| Compound | Symmetry | System | Theory | Remark | Result | observed |
|---|---|---|---|---|---|---|
| eta-Mn<sub>3</sub>N<sub>2</sub> | I4/mmm | -2.4% axial strain in the [001] direction | HSE06 | - | magnetic moment per atom 0.00 μB per atom | - |
| CaZn3SeTeS2 | #25 | - | HSE06 | - | theoretical energy gap 1.99 eV | - |
| PbGe3 | P-4m2 | on the lattice of SnGe3 | PBEsol | - | N(E) within ~0.2 eV of E<sub>F</sub> 0.098 states/eV per atom | - |
| LaIrGe<sub>3</sub> | I4mm | - | r2SCAN | - | wavenumber of the lowest-lying optical phonon at the Brillouin zone centre (negative if imaginary) 92.76 1/cm | - |
| ordered Rb<sub>2</sub>Sn<sub>0.5</sub>Ge<sub>1.5</sub>SbBi | Cm | - | r2SCAN | - | compression modulus 25 GPa | - |
| ordered Ba<sub>0.5</sub>Ca<sub>0.5</sub>ZnGe | P-3m1 | - | HSEsol | without LO-TO splitting | highest Γ-point phonon frequency 222 1/cm | - |
| ordered CaSi<sub>0.5</sub>Ge<sub>1.5</sub>O<sub>5</sub> | P-1 | - | TM | doubtful: it includes the strain energy of another functional's geometry | mixing enthalpy with respect to C2/c CaGe<sub>2</sub>O<sub>5</sub> and C2/c CaSi<sub>2</sub>O<sub>5</sub> 21.81 meV/atom | - |
| Pd<sub>5</sub>Sn<sub>7</sub> | I4mm | uniaxially strained by -4.5% along [100], zero transverse strain | optB88-vdW | - | N(E) within ~0.4 eV of E<sub>F</sub> 0.362 states/eV per atom | - |
| MgBiS2Br | C2/m | - | MS-B86bl | - | electron effective mass 0.44 m_e | - |
| RbNaMgO<sub>2</sub> | C2/c | (001) in-plane biaxial strain of -1.5% | evGW0@r2SCAN | - | theoretical energy gap 5.46 eV | - |
| 2H-SiC | P6<sub>3</sub>mc | - | r2SCAN | - | wavenumber of the lowest-lying optical phonon at the Brillouin zone centre (negative if imaginary) 271.4 1/cm; average lattice thermal conductivity at 300 K 468.1 W/m·K; lattice contribution to the thermal conductivity normal to the c axis at 300 K 486.5 W/m·K; lattice thermal conductivity in the c direction at 300 K 431.3 W/m·K; average lattice thermal conductivity of the isotopically pure crystal at 300 K 529.5 W/m·K | SiC (4H, P63mc): thermal conductivity 345 W/(m K) (single crystal, along c, 300 K, semi-insulating); SiC (6H, P63mc): thermal conductivity 4.9 W/(cm K) (in the basal plane, 298 K); SiC (hexagonal (listed as wurtzite), P63mc): thermal conductivity 4.9 W/(cm K) |
| ordered K<sub>0.5</sub>Na<sub>0.5</sub>ZnP | P4mm | - | PBEsol | - | theoretical E<sub>g</sub>^dir 0.695 eV | - |
| Mo<sub>2</sub>CuAl<sub>9</sub> | P312 | - | r2SCAN | doubtful | electron-phonon resistivity at 300 K 234.2 μΩ cm | - |
| ordered K<sub>0.5</sub>Rb<sub>1.5</sub>BrClF<sub>2</sub> | Amm2 | - | PBEsol | - | theoretical energy gap 2.55 eV | - |
| Sn<sub>3</sub>Si<sub>6</sub>C | Imm2 | (001) in-plane biaxial strain of +3% | rev-vdW-DF2 | - | N(E) within ~0.2 eV of E<sub>F</sub> 0.168 states/eV per atom; E(ε) − E(0) 15.42 meV/atom; average in-plane normal stress (+ tensile, − compressive) 3.466 GPa | - |
| NaLi<sub>2</sub>P | Fm-3m | - | r2SCAN | - | electron effective mass 0.32 m_e | - |
| Na2Al2STeSe2 | C2 | - | HSE06 | - | theoretical E<sub>g</sub>^dir 3.674 eV; orientationally averaged effective hole mass (harmonic average) 1.329 m_e | - |
| TaNiSi | F-43m | +1% biaxial strain in the (001) plane | r2SCAN | doubtful | electron-phonon resistivity at 300 K 71.9 μΩ cm | - |
| ordered Ba<sub>0.5</sub>Sr<sub>0.5</sub>Mg<sub>2</sub>Ag<sub>3</sub> | P6/mmm | - | HSE12s | - | compression modulus 42 GPa | - |
| CaO<sub>2</sub> | Cmcm | - | LDA | - | formation energy -2.33 eV/atom | CaO2 (I4/mmm): formation enthalpy -157.5 kcal/mol |
| AlSb | F-43m | -1.2% biaxial strain in the (001) plane | HSE06 | without LO-TO splitting | highest Γ-point phonon frequency 326 1/cm | unstrained AlSb (F-43m): highest zone-centre phonon 319 cm⁻¹ (infrared reststrahlen reflectivity) |
| V<sub>2</sub>MoO<sub>8</sub> | Cmm2 | -2% axial strain in the [001] direction | r2SCAN | - | first-shell V bond distance (max.) 2.007 angstrom; mean lateral strain ε<sub>lat</sub> 0.242 % | - |
| TiRuIrPt | Pmmm | - | TPSS | - | N(E) within ~0.2 eV of E<sub>F</sub> 0.775 states/eV per atom; mean magnitude of the group velocity on the Fermi surface 4.369 10⁵ m/s | - |
| TiCoSi | P4/nmm | at a pressure of 15 GPa | HSE06 | without LO-TO splitting | highest Γ-point phonon frequency 484 1/cm | - |
| LaPdIrGe2 | I-4m2 | on the lattice of LaCoIrGe2 | PBEsol | - | basal-plane resistivity due to electron-phonon scattering at 300 K 52.62 μΩ cm; e-ph resistivity at 300 K (I ∥ c) 34.22 μΩ cm; dimensionless electron–phonon coupling λ<sub>el</sub>-ph 0.589; conduction-electron mean free path at 300 K 4.061 nm | - |
| Rb<sub>2</sub>MnCl<sub>5</sub>Br | I4mm | - | r2SCAN+rVV10 | - | formation energy -1.79 eV/atom | - |
| Ti<sub>2</sub>NbIr | Ama2 | - | PET-OMAD-S (machine-learned potential) | without LO-TO splitting | highest Γ-point phonon frequency 306 1/cm | - |
| HfTiN<sub>2</sub>S | I4mm | (001) in-plane biaxial strain of +0.5% | LDA | - | theoretical E<sub>g</sub>^dir 0.517 eV | - |
| ScTiNi<sub>4</sub>Al<sub>2</sub> | P4/mmm | - | BLYP | - | formation energy -0.66 eV/atom | - |
| InTaO4 | C2/m | -0.75% uniaxial strain along [010] | HSE06 | - | volume per atom 14.1 A^3/atom | unstrained InTaO4 (P2/c): volume 11.98 Å³/atom (diffraction) |
| LaCuSi | P63/mmc | on the lattice of LaZnSi | r2SCAN | - | N(E) within ~0.2 eV of E<sub>F</sub> 0.658 states/eV per atom | - |
| MgIn<sub>2</sub>SnO<sub>6</sub> | P-3m1 | - | r2SCAN+D3(BJ) | - | crystallographic density D<sub>x</sub> 6.145 g/cm3; nearest-neighbor distance averaged over all atoms 2.069 angstrom; lattice parameter a 3.373 angstrom; c-axis lattice parameter 12.85 angstrom; mean In-site bond distance (CN = 4) 2.048 angstrom | - |